Calculated properties

formula; symmetry; system; theory; remark; result; expt.
BaO3; Aea2; -; LDA; -; harmonic mean of the directional hole effective masses 2.091 mₑ; -
AgLaPb (11-20) surface; P6_3mc; 4.9 Å film; r2SCAN; -; "mean nearest-neighbour (NN) spacing 2.981 Å; film thickness (nucleus to nucleus) 2.755 Å; shortest nearest-neighbor distance 2.962 Å"; -
As2Co2CuO8; P-1; -; r²SCAN+rVV10; -; "theoretical largest eigenvalue gap in the neighborhood of the Fermi level 0.974 eV; theoretical energy separation between the highest filled and lowest empty states 0.371 eV"; -
ClCuH3O3Zn; P2_1/m; -; r²SCAN+D3(BJ); -; "theoretical largest eigenvalue gap in the neighborhood of the Fermi level 1.365 eV; theoretical energy separation between the highest filled and lowest empty states 1.365 eV"; -
Rh2SnY3; -; (101)-cut slab, about 10 Å thick (on the ordered crystal's own axes), with Ir for the outermost Rh; PBEsol; -; "mean nearest-neighbour (NN) spacing 2.834 Å; thickness between the outermost atoms 7.974 Å; minimum distance d_min from a substitution site to any atom in the rest of the slab 2.682 Å"; -
BaBi2Sn; Cmcm; -; PBEsol; -; formation energy -0.48 eV/atom; -
wolframite-type nickel(II) molybdate; -; P dopant on a Ni site (PNi), 1 in 4; r2SCAN; "not the ground state; doubtful"; "a-axis lattice constant 4.579 Å; lattice parameter b 5.894 Å; unit cell dimension c 4.866 Å; ⟨dNN⟩ (dopant site, 6-fold coordination) 1.975 Å; relative change in mean atomic volume 4.373 %"; -
Mg2Se2Te3Zn3 (11-20) surface; R3m; 6.4 Å film; HSE06; -; surface energy 0.33 J m-2; -
Ba4Fe3PbO12; Im-3m; Sr substituting for Ba, 1 in 8; PBEsol; doubtful; spin polarisation near the Fermi level -41.21 %; -
C4Ta3Zr; I4/mmm; neutral C vacancy (VC) (next to 4 Ta and 2 Zr), 32-atom cell, from the pure elements; r2SCAN; doubtful; ΔEf 1.00 eV; -
In2Te5; Cmc21; -; r²SCAN+D3(BJ); -; volume 35.1 Å^3/atom; In2Te5 (C2/c): volume = 35.19 Å³/atom (diffraction)
NbNiGe; I4/mmm; (001) surface, 12.9 Å film; r2SCAN; -; "mean nearest-neighbour (NN) spacing 2.503 Å; film thickness (nucleus to nucleus) 10.40 Å; shortest nearest-neighbor distance 2.406 Å"; -